Computed values

## silver aluminum telluride (space group I-42d)
HISS results
computed band gap by HISS: 2.46 eV
computed excess of the least direct gap over the band gap by HISS: 0.00 eV
experiment: band gap 2.27 eV (chalcopyrite, direct)

## Na2Mg3F8 (space group C2/m)
r2SCAN+rVV10 results
volume: 12.1 Å³/atom

## cubic nickel diphosphide, interstitial N
DFT-r2SCAN results
binding energy of one added N atom: -2.49 eV
volume that one added N atom takes up: 13.3 Å³
change of the cell's net moment with one N atom added: 0.00 μB

## (013)-oriented HfNiGe surface (space group Pnma), NSP calculation
DFT-r2SCAN results
work function: 4.27 eV

## Ca5Pb2MgBr16 (space group Cm)
HSEsol results
volume: 34.1 Å³/atom

## Hf5NiSn3 (space group P63/mcm)
DFT-r2SCAN results
energy of formation: -0.46 eV/atom

## CsCdP (space group P63/mmc)
DFT-r2SCAN results
density: 4.68 g/cm³
energy above competing phases: 11 meV/atom
cohesive energy: 2.18 eV/atom

## chalcopyrite copper gallium diselenide (space group I-42d)
DFT-r2SCAN results
electronic permittivity by r2SCAN: 9.60
experiment: electronic permittivity 7.3 (chalcopyrite, from refractive index squared)

## smithsonite (ZnCO3) (space group R-3c)
the study of doping limits (r2SCAN+rVV10, against HSE06's band edges) results
n-type doping limit below the conduction-band bottom: 1.66 eV
p-type doping limit above the valence-band top: 0.44 eV

## CuSn (space group P213)
r2SCAN+rVV10 results
volume: 18.2 Å³/atom
experiment: CuSn (P63/mmc): volume 19.33 Å³/atom (diffraction)

## hexagonal antiperovskite Ba3SbN (space group P63/mmc)
DFT-HSE06 results
computed least direct gap: 1.48 eV
computed band gap with spin-orbit coupling: 1.35 eV

## Pb11MgSn4Te16 (space group Cm)
HSEsol results
energy of formation: -0.43 eV/atom

## SrCeCu2Ge2 (space group P-3m1)
DFT-r2SCAN results
remark: the magnetic order is undecided
largest atomic moment: 0.39 μB
magnetisation: 0.00 T
size of the spin polarisation at Fermi level: 0.00 %
lead of parallel spins over the best other order: -2 meV per magnetic atom

## CuInSiSe4 (space group I-4)
r2SCAN+rVV10 results
bulk modulus: 45 GPa

## (10-1)-oriented BaSe2S surface (space group P21)
DFT-r2SCAN results
ionization energy: 4.74 eV

## ZrIn15As16 (space group I-42m)
DFT-HSE06 results
computed band gap: 0.00 eV